Simulation summary

Experiment gives Cd4ZnTe5 (alloy, F-43m) a band gap of 1.57 eV (300 K, optical transmission cut-on). Calculations on Cd4ZnTe5 (cadmium zinc telluride) (space group No. 8) with HSE06 yield a computed widest gap near the Fermi level of 1.585 eV and a computed gap between filled and empty levels of 1.585 eV.
When undoped Ti2O3 (α, R-3c) is measured, the band gap is 0.1 eV (approximate value). Calculations on Hf substituting for Ti (site 2 of 2) in Th2S3-type Ti2O3 (space group Pnma) (6.25% Hf) with GW (G₀W₀@r²SCAN) (remark: doubtful) yield a computed widest gap near the Fermi level of 0.605 eV and a computed gap between filled and empty levels of 0.605 eV.
Experiment gives AlN (P63mc) a band gap of 6.1 eV (direct). With HSE06, we obtain for rock-salt AlN a computed widest gap near the Fermi level of 6.070 eV and a computed gap between filled and empty levels of 6.070 eV.
As measured, ZnS (F-43m) has a band gap of 3.6 eV (sphalerite). With HSE06, we obtain for zinc-blende ZnS a computed widest gap near the Fermi level of 3.386 eV and a computed gap between filled and empty levels of 3.386 eV.
Calculations on F13 S1 Sr4 Zn3 (space group No. 189) (middle pair) with r²SCAN yield a computed widest gap near the Fermi level of 3.389 eV and a computed gap between filled and empty levels of 0.462 eV.
With M06-SX, we obtain for a neutral sulfur vacancy defect (next to 3 Pt) in Hf1 Pt1 S2 Se2 (space group No. 156) (24-atom cell) a computed widest gap near the Fermi level of 0.332 eV and a computed gap between filled and empty levels of 0.332 eV.
With vdW-DF-cx, we obtain for Al2 In2 N7 O1 Sc4 (space group No. 160) (far pair) a computed widest gap near the Fermi level of 1.004 eV and a computed gap between filled and empty levels of 0.000 eV.
In the lab, undoped BaIn2O4 (monoclinic, P21/c) shows a band gap of 2.8 eV (powder, diffuse reflectance). With HSE06, we obtain for phosphorus incorporated on the oxygen sublattice in BaIn2O4 (barium indium oxide) (space group No. 141) (1 in 16) (remark: doubtful) a computed widest gap near the Fermi level of 0.973 eV.
Calculations on phosphorus incorporated on the arsenic sublattice (site 2 of 2) in As4 In7 Sb3 (space group No. 146) (1 in 8) with HISS+SOC yield a computed widest gap near the Fermi level of 0.554 eV and a computed gap between filled and empty levels of 0.554 eV.
Measurements on undoped SnS2 (hexagonal, P-3m1) find a band gap of 2.3 eV. With DD-r²SCANH, we obtain for beryllium incorporated on the tin sublattice (site 2 of 2) in SnS2 (tin sulfide) (space group No. 166) (1 in 12) a computed widest gap near the Fermi level of 2.162 eV and a computed gap between filled and empty levels of 2.162 eV.
In the lab, undoped ZnMoO4 (wolframite, P2/c) shows a band gap of 3.22 eV. With DD-RSH-CAM+SOC, we obtain for magnesium incorporated on the zinc sublattice in beta-ZnMoO4 (1 in 8) a computed widest gap near the Fermi level of 4.513 eV and a computed gap between filled and empty levels of 4.513 eV.
Calculations on Pb6 S1 Se3 Te2 (space group No. 25) with r²SCAN-L yield a computed widest gap near the Fermi level of 0.647 eV and a computed gap between filled and empty levels of 0.647 eV.
Calculations on neutral antisite arsenic on the indium sublattice in Al3 As1 In1 Sb3 (space group No. 38) (32-atom cell) with HISS yield a computed widest gap near the Fermi level of 0.864 eV and a computed gap between filled and empty levels of 0.864 eV.
When GaTe (P63/mmc) is measured, the smallest direct gap is 1.45 eV (film, optical transmission). With LDA, we obtain for phosphorus incorporated on the gallium sublattice in h-GaTe (6.25% P) a computed widest gap near the Fermi level of 0.209 eV and a computed gap between filled and empty levels of 0.209 eV.
Experimentally, undoped SnO2 (rutile, P42/mnm) has a band gap of 3.5 eV. With HSE06, we obtain for Co substituting for Sn in rutile SnO2 (space group P42/mnm) (1 in 8) a computed widest gap near the Fermi level of 1.541 eV, a computed gap between filled and empty levels of 1.541 eV, a net spin moment of the cell of 1 μB and a largest spin moment on one atom of 1.139 μB.
With HSE06, we obtain for phosphorus incorporated on the nitrogen sublattice (next to 1 As) in As1 Mg2 N3 (space group No. 36) (1 in 24) a computed widest gap near the Fermi level of 3.505 eV and a computed gap between filled and empty levels of 3.505 eV.